DFT results

1. monoclinic ZrSiAs₂ (Pm): r2SCAN meta-GGA G 77.6 GPa, Young's modulus of elasticity 188 GPa, ν 0.21, crystal density 5.98 g cm⁻³, incompressibility K 107 GPa, A_U 0.25
2. tetragonal Hf₃FeRh₂ (P4/mmm): r2SCAN meta-GGA size of the spin moment per iron atom with spin-orbit interaction included 1.67 μB, size of the spin moment per rhodium atom with spin-orbit interaction included 0.24 μB, net spin moment with SOC 1.41 μB per formula unit
3. tetragonal ordered Mg₀.₇₅Zn₀.₂₅In₃ (P4/mmm): r2SCAN meta-GGA distance between nearest indium atoms 3.19 angstrom, first-neighbor distance r(Zn–In) 3.19 angstrom, first-neighbor distance r(Mg–In) 3.25 angstrom
4. hexagonal CaIr₃B₂ (P6/mmm): r2SCAN meta-GGA formation energy per atom -0.65 eV/atom
5. tetragonal GaN (P4₂/mnm): r2SCAN meta-GGA basal-plane hole effective mass 1.1 m_e, hole effective mass along [001] 1.8 m_e [observed: GaN (wurtzite, P63mc): hole mass 0.42 m_e (in the basal plane, heavy hole), hole mass 0.3 m_e (along c, crystal-field split-off hole)]
6. K3Ca2OsO6 (C2/m): r2SCAN meta-GGA electron DOS effective mass 13 m_e, conduction band effective density of states N_c at 300 K 1.2e+21 cm⁻³, CB1–CB2 separation within the CBM spin channel 0.00 eV, m_h 8.4 m_e, valence band DOS mass 15 m_e, 300 K effective density of valence-band states N_V 1.4e+21 cm⁻³
7. ScAlO3 (P21/m): r²SCAN shifted to the HSE06 gap optical absorption edge at 1 μm⁻¹ (direct transitions only) 7.04 eV, theoretical absorption onset relative to the band gap 0.26 eV, optical absorption edge at 10 μm⁻¹ (direct transitions only) 7.20 eV, coefficient of direct absorption for 589 nm light 0.00 per μm, limiting efficiency of a 0.5-micrometre-thick solar cell based on the direct absorption spectrum 0.0 %
8. CaPt4Sn2 (P42/mnm): r2SCAN meta-GGA V/N 19.4 Å³ per atom
9. monoclinic Sc₃Ag₂Zn₄ (C2/m): r2SCAN meta-GGA ε″ (interband, 0.5 eV) 77, ε″ (interband, 0.75 eV) 51, ε″ (interband, 1 eV) 26, ε″ (interband, 1.25 eV) 19, ε″ (interband, 1.5 eV) 20, ε″ (interband, 2 eV) 11
10. Ca2PdPt3Sb4 (P-4m2): r2SCAN meta-GGA R at λ = 450 nm 37 %, R at λ = 550 nm 42 %, R at λ = 633 nm 56 %, R at λ = 650 nm 58 %
11. Au10Al2Bi (Fmmm): r2SCAN meta-GGA ε″ (interband, 0.5 eV) 109, ε″ (interband, 0.75 eV) 77, ε″ (interband, 1 eV) 55, ε″ (interband, 1.25 eV) 41, ε″ (interband, 1.5 eV) 30, ε″ (interband, 2 eV) 17
12. tetragonal In₂GeTe₄ (I-42m): r²SCAN+rVV10 indium 5s density of states at the Fermi energy per eV per indium atom 0.003, indium 5p density of states at the Fermi energy per eV per indium atom 0.005, germanium 4s density of states at the Fermi energy per eV per germanium atom 0.033, germanium 4p density of states at the Fermi energy per eV per germanium atom 0.003, tellurium 5s density of states at the Fermi energy per eV per tellurium atom 0.001, tellurium 5p density of states at the Fermi energy per eV per tellurium atom 0.039
13. triclinic C₂₃H₂₈NO₃P (P1): HSE06 hybrid DFT theoretical direct band gap 4.46 eV, theoretical electronic band gap E_g with SOC included 4.38 eV
14. rhombohedral Mo₃S₃Br (R-3): r2SCAN meta-GGA ħω_p 1.53 eV, √⟨v_F²⟩ 1.68 ×10⁵ m/s, figure of merit ρ_0λ 38.5 ×10⁻¹⁶ Ω m², min. plasma freq. 1.43 eV, max. plasma freq. 1.57 eV, resistivity–mean free path product along the best axis 36.8 ×10⁻¹⁶ Ω m²
15. cubic ScCoPtIn (F-43m): r2SCAN meta-GGA theoretical electronic band gap E_g with SOC included 0.00 eV
16. mullite-type Bi₂Ga₂Al₂O₉: r2SCAN meta-GGA single-crystal elastic constant C44 78.8 GPa, single-crystal elastic constant C55 52.3 GPa, single-crystal elastic constant C66 92.7 GPa
17. SrGa2I8 (C2/m): r²SCAN shifted to the HSE06 gap + spin-orbit coupling RI at 589 nm (along b) 2.01, refractive index along the c axis at 589 nm 2.05, RI (589 nm, ⊥ bc plane) 2.07
18. Cr2Se3 (P-1): r2SCAN meta-GGA V/N 20.4 Å³ per atom [observed: Cr2Se3 (R-3): volume 19.49 Å³/atom (diffraction)]
19. orthorhombic FeTe₂O₅ (Pna2₁): r²SCAN+U hole effective mass along the a axis 19 m_e
20. trigonal CsIrPbH₆ (P3m1): r2SCAN meta-GGA electron effective mass in the ab plane 0.71 m_e, electron effective mass along c 3.6 m_e
21. Cu2TeS (R3m): r2SCAN meta-GGA ε″ (interband, 3 eV) 2.1, ε″ (interband, 5 eV) 6.9
22. cubic NbMoMn₄ (F-43m): r2SCAN meta-GGA ħω_p 1.69 eV, √⟨v_F²⟩ 1.12 ×10⁵ m/s, figure of merit ρ_0λ 21.1 ×10⁻¹⁶ Ω m²
23. trigonal BaPdPtO₆ (P312): r2SCAN meta-GGA V/N 15.2 Å³ per atom
24. monoclinic C₉H₁₆N₂O₆ (Cc): r²SCAN+rVV10 shifted to the HSE06 gap long-wavelength refractive index 1.59, electronic contribution to the dielectric constant 2.54, refractive index n (λ = 589 nm) 1.61, Δn(λ → ∞) 0.083, optical anisotropy Δn (589 nm) 0.088, V_d 65
25. cubic PuB₆ (Pm-3m): r2SCAN meta-GGA crystal density 7.37 g cm⁻³ [observed: density 7.31 g/cm³ (X-ray)]
26. CuCdPu2O8 (Cmmm): r2SCAN meta-GGA formation energy per atom -2.08 eV/atom
27. tetragonal BaMn₂Sb₂ (I4/mmm): r²SCAN+rVV10 theoretical direct band gap 0.71 eV, theoretical electronic band gap E_g with SOC included 0.40 eV [observed: band gap 0.41 eV (tetragonal ThCr2Si2-type, four-probe electrical resistivity)]
28. monoclinic AuS (C2/m): r²SCAN+rVV10 per-atom electron population of the occupied Au(5d) states 9.3, band center ε_5d − E_VBM of occupied Au states -3.64 eV, per-atom electron population of the occupied S(3p) states 4.5, band center ε_3p − E_VBM of occupied S states -3.45 eV
29. tetragonal SrMoCoP₂ (I-4m2): r2SCAN meta-GGA strontium 4d density of states at the Fermi energy per eV per strontium atom 0.15, molybdenum 4d density of states at the Fermi energy per eV per molybdenum atom 1.22, cobalt 3d density of states at the Fermi energy per eV per cobalt atom 1.43, phosphorus 3p density of states at the Fermi energy per eV per phosphorus atom 0.12
30. 4H-CdBr₂: r²SCAN+rVV10 shifted to the HSE06 gap long-wavelength refractive index 2.00, electronic contribution to the dielectric constant 3.99, refractive index n (λ = 589 nm) 2.05, Δn(λ → ∞) 0.029, optical anisotropy Δn (589 nm) 0.031, V_d 26 [observed: CdBr2 (R-3m): refractive index 1.866 (at 589 nm, least principal value)]
31. Pb2CdO2F2 (C2/m): r²SCAN+rVV10 m_e* 0.50 m_e
32. hexagonal BaZn₃ (P6₃/mmc): r2SCAN meta-GGA main component V_zz of the EFG tensor at Ba 9.55 ×10²¹ V/m², EFG asymmetry parameter η at the Ba site 0.00, Ba NQCC (absolute value) 54.5 MHz, max. NQR freq. (Ba) 27.2 MHz, main component V_zz of the EFG tensor at Zn -1.71 ×10²¹ V/m², EFG asymmetry parameter η at the Zn site 0.44